Computed values

crystal; space group; system; theory; ΔEf [eV atom⁻¹]; experiment
rock salt strontium sulphide; -; -; r2SCAN+rVV10; -2.49; formation enthalpy -2.448 eV/atom (298 K)
RaPtS2; Cmcm; -; r2SCAN+U; -1.37; -
BaMgSi; P4/nmm, #129; -; r2SCAN; -0.48; -
GaBi₂Te; P4/mmm, #123; -; r2SCAN+rVV10; 0.00; -
RbSr₂BiO₅; P2₁/c, #14; -; r2SCAN+rVV10; -2.05; -
ZrMnSi2; Immm; -; r2SCAN; -0.65; -
BaMg₂Cu; Cmcm, #63; -; r2SCAN; -0.07; -
stillwellite-type NdSiBO₅; P3₁, #144; -; HSE06; -3.10; -
Ti₃O; R-3c, #167; treated as non-magnetic; r2SCAN; -1.52; -
Cu₄HgIn; F-43m, #216; -; r2SCAN; 0.05; -
ZrPtGe; Pnma, #62; -; HSEsol; -1.20; -
Hg₃ZrSe₂Cl₆; P2₁/c, #14; -; r2SCAN+rVV10; -1.28; -
InGeTe3; P-31m; -; r2SCAN; -0.28; -
Ge3Te4; R-3m; -; vdW-DF3-opt2; -0.06; -
alpha-magnesium pyrovanadate; -; -; r2SCAN+U; -2.69; Mg2V2O7 (triclinic, P-1): formation enthalpy -2835.9 kJ/mol (298 K)
V₈O; C2/m, #12; -; r2SCAN+rVV10; -0.55; -
inverse spinel FeGa₂O₄; Imma, #74; -; r2SCAN+U; -1.98; -
Ce3HfSb5; P63/mcm; -; r2SCAN; -1.12; -
Fe3Co5; Cmmm; -; r2SCAN; -0.15; -
La6MoO12; R-3; -; r2SCAN+rVV10; -3.48; -
K₂NaAlP₂; Ibam, #72; -; r2SCAN; -0.71; -
Co₄Ga₃Ge; R3, #146; -; r2SCAN; -0.11; -
Gd₄SiS₃; I4/mmm, #139; -; r2SCAN; -1.96; -
Rb2CrO3; C2/c; -; r2SCAN+U; -1.99; -
Ba₂SbCl; R-3m, #166; -; HSEsol; -1.81; -
chrysoberyl (beryllium aluminum oxide); -; -; r2SCAN; -3.24; formation enthalpy -2301 kJ/mol (298 K, Kubaschewski's thermochemical tables)
GdZn; Pm-3m, #221; -; r2SCAN; -0.35; -
CaCu₂V₂O₈; P-1, #2; -; r2SCAN+U; -2.09; -
CdSnTeO6; P312; -; HSEsol; -1.34; -
Ti₃ON; Imm2, #44; -; r2SCAN+rVV10; -2.01; -
BaNiOsO6; P312; -; r2SCAN; -1.59; -
CaPdZn; Pnma, #62; -; r2SCAN; -0.65; -